formula & symmetry & case & theory & result & lab value \\
\hline
TlGaSSe & P$\bar{3}$m1 & - & PBE+D3(BJ) & density 6.218 g/cm³; mean distance to the nearest neighbour 2.539 Å; lattice constant a 3.844 Å; lattice constant c 16.07 Å; mean distance from the Tl site to its 4 nearest neighbours 2.669 Å & - \\
TiPtSi & Pnma & - & DFT-PBEsol & density 10.34 g/cm³; mean distance to the nearest neighbour 2.461 Å; lattice constant a 6.298 Å; lattice constant b 3.777 Å; lattice constant c 7.323 Å; mean distance from the Pt site to its 4 nearest neighbours 2.429 Å & a = 6.335, b = 3.801, c = 7.336 Å (powder XRD, on the paper's own axes) \\
FeCr$_3$S$_8$ & R$\bar{3}$ & - & DFT-PBEsol & density 4.569 g/cm³; mean distance to the nearest neighbour 2.268 Å; lattice constant a 7.804 Å; lattice constant c 9.683 Å; mean distance from the Cr site to its 6 nearest neighbours 2.322 Å & - \\
HfSSe & P63mc & - & PBE+D3(BJ) & density 7.048 g/cm³; mean distance to the nearest neighbour 2.595 Å; lattice constant a 3.567 Å; lattice constant c 12.38 Å; mean distance from the Hf site to its 6 nearest neighbours 2.620 Å & - \\
PbSi$_3$CGe$_3$ & Pmm2 & - & DFT-PBEsol & density 5.357 g/cm³; mean distance to the nearest neighbour 2.182 Å; lattice constant a 3.882 Å; lattice constant b 7.610 Å; lattice constant c 5.470 Å; mean distance from the Pb site to its 2 nearest neighbours 2.363 Å & - \\
FeSi-type RuSi & P213 & -1.5% biaxial strain in the (001) plane & DFT-PBEsol & density 8.426 g/cm³; mean distance to the nearest neighbour 2.374 Å; shortest distance from Ru to its first shell of neighbours 2.374 Å; longest distance from Ru to its first shell of neighbours 2.873 Å; strain normal to the (001) plane 1.750 % & unstrained RuSi (cubic, T^4, P213): density 8.3 g/cm³ \\
TlPbI2Br & P4/mmm & - & DFT-PBEsol & density 5.529 g/cm³; mean distance to the nearest neighbour 3.249 Å; lattice constant a 6.228 Å; lattice constant c 5.771 Å; shortest distance from Pb to another atom 2.885 Å & - \\
VZr$_2$TaSi$_4$ & Pmm2 & - & DFT-PBEsol & density 6.859 g/cm³; mean distance to the nearest neighbour 2.632 Å; lattice constant a 3.599 Å; lattice constant b 7.662 Å; lattice constant c 4.624 Å; mean distance from the V site to its 12 nearest neighbours 2.838 Å & - \\
CSi$_2$ & P$\bar{3}$m1 & - & DFT (r2SCAN) & density 2.473 g/cm³; mean distance to the nearest neighbour 1.996 Å; lattice constant a 3.537 Å; lattice constant c 8.452 Å; mean distance from the C site to its 4 nearest neighbours 2.039 Å & - \\
AuNiZn$_2$ & Fm$\bar{3}$m & - & DFT-PBEsol & density 11.89 g/cm³; mean distance to the nearest neighbour 2.597 Å; lattice constant a 5.998 Å; mean distance from the Au site to its 8 nearest neighbours 2.597 Å & - \\
L12 PdCu$_3$ & - & - & DFT-PBE & density 9.562 g/cm³; mean distance to the nearest neighbour 2.632 Å; lattice constant a 3.723 Å; mean distance from the Cu site to its 12 nearest neighbours 2.632 Å & a = 3.662 Å (α', ordered Cu3Au type) \\
AlLuO$_3$ & P3m1 & - & DFT-PBEsol & density 7.277 g/cm³; mean distance to the nearest neighbour 1.932 Å; lattice constant a 3.240 Å; lattice constant c 6.273 Å; mean distance from the Al site to its 7 nearest neighbours 2.328 Å & AlLuO3 (perovskite, Pnma): density 8.34 g/cm³ (single crystal) \\